| compound | symmetry | system | functional | remark | result | lab value |
|---|---|---|---|---|---|---|
| SrO3 | Aea2 | - | SevenNet-0 (machine-learned potential) | doubtful: it relaxed to a cell whose proportions differ from the given one's by over 8% | heat of formation -1.42 eV atom⁻¹ | - |
| SrB2C2 | I4/mcm | - | PET-OMAD-S (machine-learned potential) | without LO-TO splitting | highest phonon wavenumber at q = 0 (without LO–TO splitting) 1272 1/cm | - |
| Pb3S2Se | Cm | Cl-on-Se substitution (site 2 of 2), 1 in every 6 substituted | r2SCAN meta-GGA | - | a 16.82 angstrom; cell length b 4.177 angstrom; c-axis lattice parameter 10.49 angstrom; mean dopant-site bond length (CN = 6) 3.204 angstrom; change in cell volume per atom -0.763 % | - |
| cobalt pyrovanadate | C2/m | (010) surface, 4.2-Å-thick slab | r2SCAN meta-GGA | - | total magnetic moment per atom 0.55 μB/atom | - |
| Na6AsPS8 | Pm | - | r2SCAN meta-GGA | - | mean atomic volume 26.2 Å^3/atom | - |
| AgCrO3F | C2/m | N-on-O substitution (1-fold site), 16.7% N-doped | r²SCAN+D3(BJ) | - | a 9.208 angstrom; cell length b 7.504 angstrom; c-axis lattice parameter 4.888 angstrom; mean nearest-neighbor distance d_NN of the dopant site 1.662 angstrom; change in cell volume per atom -0.373 % | - |
| In4Ga2AlP7 | R3m | neutral P vacancy (site 3 of 7), pure-element reservoirs, 42-atom supercell | HSE06 hybrid DFT | doubtful: it includes the strain energy of another functional's geometry | defect formation energy 2.95 eV | - |
| TiNbZnSn | Pmmm | - | HSE12s | - | electronic DOS in a window of about ±0.4 eV centered on the Fermi energy 0.389 states/eV per atom | - |
| ordered Sr0.5Ca0.5Ag2 | C2 | - | optPBE-vdW | doubtful: it includes the strain energy of another functional's geometry | formation energy referenced to the Imma phases of CaAg2 and SrAg2 6.771 meV/atom | - |
| MnNi6Ga | P4/mmm | Mo-on-Mn substitution, 1 in every 4 substituted | r2SCAN meta-GGA | - | electronic DOS in a window of about ±0.4 eV centered on the Fermi energy 0.645 states/eV per atom; near-E_F spin polarization -28.35 %; total spin moment per cell 20.32 Bohr magnetons; largest local spin magnetic moment μ_spin 3.735 Bohr magnetons | - |
| Ti3Te | - | slab model of the (111) surface, roughly 7 angstroms thick | WC | - | electronic DOS in a window of about ±0.2 eV centered on the Fermi energy 1.435 states/eV per atom | - |
| Ir2MnTe6 | - | slab model of the (010) surface, with a thickness of about 8 Å, orientation given in the ordered crystal's own axes | DFT (PBEsol) | - | a 5.339 angstrom; cell length b 19.76 angstrom; mean distance to the closest neighbouring atom 2.535 angstrom; thickness between the outermost atoms 6.169 angstrom | - |
| ScNiF5 | C2/c | - | DFT (PBEsol) | not the ground state | computed electronic gap between occupied and empty levels 1.148 eV | - |
| NbMoS2Se2 | Pmm2 | neutral O interstitial defect, supercell size: 24 atoms | HSE06+D3(BJ) | - | electronic DOS in a window of about ±0.4 eV centered on the Fermi energy 0.260 states/eV per atom | - |
| TiNb7 | I4/mmm | (100) surface, 11.5-Å-thick slab | AM05 | doubtful: it includes the strain energy of another functional's geometry | E_surf 2.35 J/m² | - |
| CaMgF4 | C2/c | (110) surface, 9.6-Å-thick slab | DFT-LDA | - | ionization energy 7.73 eV | - |
| Hg2ZnSTe2 | Cm | neutral Hg-on-Te antisite (site 3 of 4), pure-element reservoirs, 36-atom supercell | DFT-LDA | doubtful: it includes the strain energy of another functional's geometry | defect formation energy 1.34 eV | - |
| MgCu2SiSe3Te | Cm | - | r2SCAN meta-GGA | - | hole effective mass m_h* harmonically averaged over directions 0.415 mₑ | - |
| TaNbW2Co6Ni6 | Imm2 | - | DFT (PBEsol) | - | mean atomic volume 11.5 Å^3/atom | - |
| ZrPt3Al2 | P63/mmc | Zn substituting for Al, 1 in 12 | r2SCAN meta-GGA | - | substitution energy 0.90 eV | - |
| Na3Sn2F6Cl | R-3c | Pb-on-Na substitution (site 2 of 2), 1 in every 6 substituted | r²SCAN+rVV10 | doubtful: it includes the strain energy of another functional's geometry | substitution energy 3.52 eV | - |
| LaCuCdAs2 | P3m1 | neutral Cd-on-Cu antisite, pure-element reservoirs, 45-atom supercell | r2SCAN meta-GGA | doubtful | defect formation energy 0.06 eV | - |
| Co2Pd6Ni | Fmmm | (100) surface, 7.6 Å film | DFT-LDA | - | electronic DOS in a window of about ±0.2 eV centered on the Fermi energy 1.396 states/eV per atom; near-E_F spin polarization -74.60 %; largest local spin magnetic moment μ_spin 2.107 Bohr magnetons | - |
| SrHgSn | Cmc2_1 | - | vdW-DF3-opt1 | - | electronic DOS in a window of about ±0.4 eV centered on the Fermi energy 0.181 states/eV per atom | - |
| MgHg4O5 | I4/m | - | DFT (PBEsol) | - | electronic DOS in a window of about ±0.4 eV centered on the Fermi energy 0.240 states/eV per atom | - |
| In3Zn2Ga10P15 | P1 | dopants close together | HSE06 hybrid DFT | - | computed maximum bandgap in the neighbourhood of the Fermi energy 2.155 eV; computed electronic gap between occupied and empty levels 0.000 eV | - |
| Mo4C3 | R3m | neutral Mo vacancy (site 3 of 4), supercell size: 28 atoms | r2SCAN meta-GGA | - | mean outward relaxation of the nearest neighbours around the defect -0.083 angstrom; displacement d_max of the most displaced host atom 0.106 angstrom | - |
| TiCoAl2 | R3m | (11-20) surface, 8.5 Å film | r2SCAN meta-GGA | - | E_surf 1.38 J/m² | - |
| CuAu5Ag2In6Sn2 | Fmm2 | - | DFT (PBEsol) | doubtful | electronic DOS in a window of about ±0.4 eV centered on the Fermi energy 0.311 states/eV per atom | - |
| HfTa5C6 | P4/mmm | neutral Hf-on-Ta antisite (site 2 of 3), 48-atom cell, from the pure elements | BEEF-vdW | doubtful: it includes the strain energy of another functional's geometry | defect formation energy -0.86 eV | - |
| WSb2S | C2/m | (110) surface, 15.6-Å-thick slab | HSE06 hybrid DFT | - | electronic DOS in a window of about ±0.2 eV centered on the Fermi energy 0.173 states/eV per atom | - |
| kotulskite (palladium monotelluride) | - | (10-10) surface, 7.2-Å-thick slab | SCAN+rVV10 | - | computed bandgap energy 0.00 eV | bulk PdTe (P63/mmc): band gap = 0 eV (a metal, no gap) |